First-principles data

GdSbTe3 [R3m] was studied in r²SCAN+rVV10, where its formation energy from the elements equals -0.85 eV atom⁻¹. Interstitial S in La2ZnO4 [Pnma] was studied in r²SCAN, where its E_bind (single S interstitial) equals -0.78 eV, its ΔV on adding one S atom equals 11.6 Å³ and its change in the cell's net magnetic moment due to a single sulfur interstitial equals 0.00 Bohr magnetons. Within r²SCAN+rVV10, PbNb6Te8 [P-3] is found to have a formation energy from the elements of -0.51 eV atom⁻¹. Within G0W0 with spin-orbit coupling, Rb4Au6Se3S2 [P-62c] is found to have a computed bandgap of 2.75 eV. Ca3Ni4Si4 [I-43m] was studied in r²SCAN, where its theoretical density equals 4.25 g/cm³, its E_compound − E_competing phases equals 8 meV/atom, its cohesive energy per atom equals 4.57 eV atom⁻¹ and its Fermi-level density of states equals 0.60 per eV per atom. Within HSE06+D3, Cu2ZnSnTeSe3 [Cm] is found to have a net spin moment of 0.00 μB/atom. BaNb2O6 [Pmc2_1] was studied in r²SCANh, where its computed bandgap equals 3.53 eV. Experiment gives BaNb2O6 (C2221) a band gap of 3.84 eV (powder, diffuse reflectance). Ni15FeSi8O32 [C2/m] was studied in r²SCAN+U, where its V/N equals 9.4 Å3/atom. A beryllium interstitial defect (Be_i) in AgCuHgGeTe4 [I-4] was studied in the study of a defect (r²SCAN, against HSE06's band edges), where its E_form (mid-gap Fermi level, growth conditions favoring the defect) equals 1.56 eV and its midgap interstitial formation energy E_form relative to the elemental phase equals 0.77 eV. MnFe4B2P [I4/mcm] was studied in r²SCAN, where its net spin moment equals 1.40 μB/atom. Experiment gives MnFe4B2P (alloy, tetragonal Cr5B3 type, I4/mcm) a saturation moment per atom of 0.9387 μB (5 K, SQUID magnetometry). Within r²SCAN+rVV10, ZnSiAsP [I212121] is found to have a theoretical density of 4.15 g/cm³, an E_compound − E_competing phases of 8 meV/atom and a cohesive energy per atom of 3.60 eV atom⁻¹. Within r²SCAN, PbVTeO6 [P-31c] is found to have a max. atomic moment of 0.78 Bohr magnetons, a saturation magnetization of 0.00 T and a ferromagnetic stabilization energy relative to the lowest competing magnetic order of -7 meV per magnetic atom. CaBeO2 [P3_121] was studied in r²SCAN, where its shear modulus μ equals 86 GPa and its Young's modulus E equals 216 GPa. Within r²SCAN+rVV10, the (110) face of chalcopyrite CuGaSe2 is found to have a surface energy per unit area of 0.56 J m-2. Ni2Ge [P6_3/mmc] was studied in r²SCAN, where its elongation ratio of the Wulff shape equals 1.02, its flatness of the equilibrium crystal shape equals 1, its proportion of the equilibrium particle surface occupied by the dominant facet type equals 31 %, its mean surface energy of the equilibrium morphology equals 1.53 J m-2, its nanoparticle formation energy (size 5 nm) equals -0.092 eV atom⁻¹ and its particle sphericity from the Wulff construction equals 0.96. Within r²SCAN, Nb3Ru5B2 [P4/mbm] is found to have a net spin moment of 0.00 μB/atom. N vacancy in MoN2 [P-6m2] was studied in the study of a defect (r²SCAN, against HSE06's band edges), where its E_form (mid-gap Fermi level, growth conditions favoring the defect) equals 2.50 eV. Within r²SCAN, the (010) face of MgGaGeN3 [Cc] is found to have a surface energy per unit area of 1.77 J m-2. Within r²SCAN, La2Zn5Al [Amm2] is found to have an average energy of a set of vacancies of 1.25 eV. Mo31PO48 [R3] was studied in r²SCAN+U, where its shear modulus μ equals 60 GPa and its Young's modulus E equals 162 GPa. The (113) face of SrAg2In2 [Pnma] was studied in r²SCAN, where its WF equals 3.64 eV. Within the study of a defect (r²SCAN, against HSE06's band edges, with one trapped carrier's self-interaction removed), a nitrogen interstitial defect (N_i) in α-Mg2C3 is found to have an E_form (mid-gap Fermi level, growth conditions favoring the defect) of 3.83 eV and a midgap interstitial formation energy E_form relative to the elemental phase of 1.52 eV. Within r²SCAN, fluorite-type CuAl2 is found to have a theoretical density of 4.14 g/cm³, an E_compound − E_competing phases of -51 meV/atom, a cohesive energy per atom of 3.90 eV atom⁻¹ and a Fermi-level density of states of 0.27 per eV per atom. Measurements on CuAl2 (θ, I4/mcm) find a density of 4.36 g/cm³. Within r²SCAN+rVV10, V2P4S13 [P-1] is found to have an interlayer sliding barrier of 2.69 meV Å⁻² and a barrier height for layer gliding (at the higher-barrier gap where there are two) of 2.69 meV Å⁻².